Computed values

crystal & space group & case & functional & result & measured \\
\hline
ScTa2Ga4 & I4/mmm & +0.75% biaxial strain in the (001) plane & r2SCAN meta-GGA & DOS near E$_{F}$ (about ±0.2 eV) 0.358 states/eV per atom; energy difference ΔE with respect to the unstrained lattice 1.760 meV per atom; ⟨σ$_{∥}$⟩ (tension positive) 2.160 GPa & - \\
Pb$_{4}$Fe$_{3}$O$_{8}$Cl & P4/mmm & at 12 GPa & mBEEF & DOS near E$_{F}$ (about ±0.4 eV) 0.180 states/eV per atom; spin polarization near E$_{F}$ -60.10 %; largest atomic spin magnetic moment 3.999 Bohr magnetons & Pb4Fe3O8Cl (P4/mmm) at ambient pressure: ordered moment = 3.94 μB (for Fe, 10 K, neutron powder diffraction) \\